Within SevenNet-0+D3(BJ) (machine-learned potential), orthorhombic ordered Ba0.5Sr0.5TiO3 (Amm2) is found to have a formation energy from the elements of -3.25 eV per atom.
Cu6Te2SSe3 (P3m1) was studied in MACE-MPA-0 (machine-learned potential), where its formation energy from the elements equals -0.10 eV per atom.
As measured, CuGaSe2 (I-42d) has a formation enthalpy of -316.6 kJ/mol. chalcopyrite copper gallium diselenide was studied in PBE (remark: doubtful: it includes the strain energy of another functional's geometry), where its formation energy from the elements equals -0.47 eV per atom.
monoclinic ordered Zr0.75Ti0.25Ga0.25Al0.75 (Pm) was studied in AM05 (remark: doubtful: it includes the strain energy of another functional's geometry), where its formation energy from the elements equals -0.45 eV per atom.
Within LDA, orthorhombic In3 Sb1 (Pmm2) is found to have a formation energy from the elements of 0.04 eV per atom.
In2PSb (Cm) was studied in PBE, where its formation energy from the elements equals -0.15 eV per atom.
rhombohedral Br3 Cs1 F3 In2 Rb1 (R3m) was studied in LDA, where its formation energy from the elements equals -2.03 eV per atom.
Experimentally, BN (phase not stated) has a formation enthalpy of -1.3 eV/atom (298 K, crystalline, fluorine bomb calorimetry). hexagonal boron nitride (P-6m2) was studied in r2SCAN+rVV10 (remark: doubtful: it includes the strain energy of another functional's geometry), where its formation energy from the elements equals -1.45 eV per atom.
cubic Ag2 Au3 Cu1 Sn2 (Pn-3m) was studied in PET-OMat-S (machine-learned potential), where its formation energy from the elements equals -0.02 eV per atom.
Experiment gives SnSe2 (P-3m1) a formation enthalpy of -121.34 kJ/mol. Within r2SCAN+rVV10, 1T-SnSe2 (P-3m1) (remark: doubtful: it includes the strain energy of another functional's geometry) is found to have a formation energy from the elements of -0.43 eV per atom.
orthorhombic ordered WS1.5Te0.5 (Pmn21) was studied in PBE (remark: doubtful: it includes the strain energy of another functional's geometry), where its formation energy from the elements equals -0.60 eV per atom.
Experimentally, Si2N2O (Cmc21) has a formation enthalpy of -888 kJ/mol (powder, 298.15 K, Knudsen-cell mass spectrometry). Within RPBE, sinoite (disilicon dinitride oxide) (remark: doubtful: it includes the strain energy of another functional's geometry) is found to have a formation energy from the elements of -1.35 eV per atom.